DFT-HSE06 run on MoCrAs2P2 (Cm) finished: calculated energy band gap = 0.00 eV
DFT (LDA) run on trigonal Sn2AuNi2(11-20) surface (P3m1, No. 156), film 4.3 angstroms in thickness finished: work function φ = 4.60 eV
DFT-HSE06 run on monoclinic InSr2SbO6 (C2/m, No. 12), F_O defect (3-fold site), substitution level 1/18 finished: calculated widest band gap in the vicinity of the Fermi level = 2.804 eV, calculated energy of the lowest unoccupied state relative to the highest occupied state = 0.000 eV; vs measured: undoped InSr2SbO6 (P21/c): band gap = 4.2 eV (powder, diffuse reflectance)
r2SCAN+rVV10 run on Pd25Ge9 (P-3), Al substituting for Ge (8-fold site), 1 in 9 finished: DOS near EF (about ±0.4 eV) = 0.415 states/eV per atom
SCAN run on cubic Li3Na5 (Im-3m, No. 229), Bi_Na defect (next to 8 Na), substitution level 1/20 (remark: doubtful: it includes the strain energy of another functional's geometry) finished: substitution energy = -1.44 eV
DFT-r2SCAN run on Ir5Rh4 (I4/mmm), (001) surface, 5.7 Å film finished: work function φ = 5.17 eV
DFT-r2SCAN run on rhombohedral Al3AgNi (R3m, No. 160) finished: DOS near EF (about ±0.4 eV) = 0.473 states/eV per atom
DFT-r2SCAN run on cubic Pt12CrMn3 (Im-3m, No. 229) finished: DOS near EF (about ±0.4 eV) = 0.848 states/eV per atom, spin polarization near EF = 30.84 %, Hill-averaged shear modulus GH = 94.47 GPa, Hill-averaged Young's modulus = 249.1 GPa, ω_max(Γ) of the simulation cell = 214.4 cm^-1, largest single-site spin moment (m_max) = 4.171 μB
DFT-r2SCAN run on rhombohedral Pt3Ca4 (R-3m, No. 166), Pt_i^0 defect, Pt-rich environment, 28 atoms per supercell finished: E_f = -1.17 eV
SevenNet-0 (machine-learned potential) run on cubic cesium hexafluorostannate(IV) (Cs2SnF6) (Fm-3m, No. 225) finished: bulk modulus K = 12 GPa
DFT-HSE06 run on tetragonal Pd9Ti2Ge (P4/mmm, No. 123), Li_Pd defect (site 3 of 4), substitution level 1/36 finished: DOS near EF (about ±0.4 eV) = 0.232 states/eV per atom
sX-LDA run on TlBr (P63/mmc), (11-20) surface, 11.2 Å film finished: ionization potential = 5.66 eV